[HSE06] barium copper oxide (BaCu2O2) in I4_1/amd, ε_biax = -1.5% in the (110) plane: cell length a = 5.776 Å, unit cell dimension c = 9.912 Å, density ρ = 5.958 g/cm3, mean nearest-neighbour distance = 1.985 Å, d_min(O–first shell) = 1.835 Å, distance from O to its farthest first-shell neighbor = 1.835 Å; vs measured: unstrained BaCu2O2 (I41/amd): a = 5.722, c = 10.064 Å (diffraction)
[PET-MAD-S 1.6 (machine-learned potential)] B6P3AsSb2 in P3m1: volume per atom = 14.1 Å3/atom
[r²SCAN+D3(BJ)] C6H4F4Br2As2 in P-1: CBM effective mass = 2.16 mₑ
[DD-r²SCANH] C3H6N6O5 in P21/c, at 1.5 GPa: calculated band gap = 4.69 eV
[r²SCAN+SOC] Hf3Pd2Sn3 intermetallic in P-62m: formation enthalpy = -0.51 eV/atom
[r2SCAN] Sr2Pd3CuBi4 intermetallic in P-4m2: volume per atom = 25.4 Å3/atom
[HSE06] lithium lanthanum iron oxide (LiLa2FeO6) in R-3, ε_biax = -2% in the (11-20) plane (remark: not the ground state): volume per atom = 10.9 Å3/atom
[r²SCAN-L] lithium bismuth oxide (LiBiO3) in R3c, lattice fixed to that of LiNbO3: calculated band gap = 1.14 eV; vs measured: unstrained LiBiO3 (Pccn): optical gap = 1.63 eV (diffuse reflectance)
[optB88-vdW] NbWMoCo5 intermetallic in Amm2: mean density of states in a window of roughly ±0.2 eV centred on E_F = 1.060 states/eV per atom, spin polarization near the Fermi level = 5.28 %, maximum site-projected spin moment = 0.409 Bohr magnetons
[r2SCAN] Cd2CsNa2O4Rb in C2, ε_biax = -1.2% in the (001) plane: hole effective mass (harmonic mean over directions) = 1.512 mₑ, energy difference ΔE with respect to the unstrained lattice = 1.362 meV atom⁻¹, average in-plane stress (tensile positive) = -0.943 GPa
[HSE12] CoLi7 intermetallic in Fm-3m (remark: not the ground state; doubtful): volume per atom = 18.2 Å3/atom
[HSE06+D3] C18H10Cl2 in P-1: distance from Cl to its farthest first-shell neighbor = 1.718 Å
[r2SCAN] Zr2Co4MgZn intermetallic in Amm2: mean density of states in a window of roughly ±0.2 eV centred on E_F = 0.410 states/eV per atom
[r²SCAN+D3(BJ)] As7PS12 in Pm, on the lattice of Sb7PS12: calculated minimum direct band gap = 0.881 eV
[PBEsol] indium sodium oxide (InNaO) in Pmmm, under 2.5 GPa: mean density of states in a window of roughly ±0.4 eV centred on E_F = 0.226 states/eV per atom
[PBEsol] VNb9 intermetallic in P4/mmm: mean density of states in a window of roughly ±0.2 eV centred on E_F = 1.550 states/eV per atom
[HSE06] radium manganese tungsten oxide (RaMnWO6) in P312, under 6 GPa: maximum site-projected spin moment = 2.931 Bohr magnetons
[PBEsol] GeHf2Si in Pmc2_1: formation enthalpy = -0.80 eV/atom
[PBEsol] Co3Pt2PdNi2 intermetallic in Pmmm, uniaxially strained by +1.2% along [001]: mean density of states in a window of roughly ±0.2 eV centred on E_F = 1.200 states/eV per atom, spin polarization near the Fermi level = -66.84 %, maximum site-projected spin moment = 1.845 Bohr magnetons, energy difference ΔE with respect to the unstrained lattice = 1.130 meV atom⁻¹, σ_uniaxial (tensile > 0) = 2.457 GPa
[r2SCAN] Pt5Al intermetallic in P4/mmm: formation enthalpy = -0.42 eV/atom
[CHGNet 0.3.0 (machine-learned potential)] Mn4Ni5 in I4/mmm, -3% biaxial strain in the (001) plane (remark: not the ground state): volume per atom = 11.6 Å3/atom
[HSE06] F3O4SbSn3 in R3, lattice fixed to that of Sn3AsO4F3: calculated minimum direct band gap = 3.881 eV
[r2SCAN] Zr2Si in I4/mcm: formation enthalpy = -0.83 eV/atom; vs measured: formation enthalpy = -210 kJ/mol (298 K)
[PBEsol] calcium nickel oxide (CaNiO2) in P4/mmm: volume per atom = 11.1 Å3/atom
[HSE06] rock-salt CNb: mean density of states in a window of roughly ±0.2 eV centred on E_F = 0.291 states/eV per atom, average v_F = 10.24 10⁵ m/s
[LDA] O8Si3Sn in P2/m: calculated band gap = 3.10 eV
[vdW-DF2] As3GaSb4Se4Te8 in Pm: formation enthalpy = -0.11 eV/atom
[r2SCAN] indium selenide (InSe), freestanding sheet, uniaxial Δa/a_0 = +1.6%, with a the shortest lattice vector: EA = 4.35 eV
[PET-MAD-S 1.6 (machine-learned potential)] GeO4W in Pnna, +2% biaxial strain parallel to (001), zero out-of-plane strain: energy difference ΔE with respect to the unstrained lattice = 6.293 meV atom⁻¹, average in-plane stress (tensile positive) = 3.684 GPa
[rev-vdW-DF2] NbS3Se3Sn2 in R3: formation enthalpy = -0.59 eV/atom
[TM] CoPd7 intermetallic in Fm-3m: mean density of states in a window of roughly ±0.2 eV centred on E_F = 1.569 states/eV per atom, spin polarization near the Fermi level = -60.31 %, maximum site-projected spin moment = 2.209 Bohr magnetons
[r2SCAN] lead calcium zinc sulfide (PbCaZnS3) in Cmcm: density ρ = 4.825 g/cm3, mean nearest-neighbour distance = 2.529 Å, cell length a = 3.939 Å, unit-cell parameter b = 13.26 Å, unit cell dimension c = 10.77 Å, mean Pb-site bond distance (CN = 6) = 3.046 Å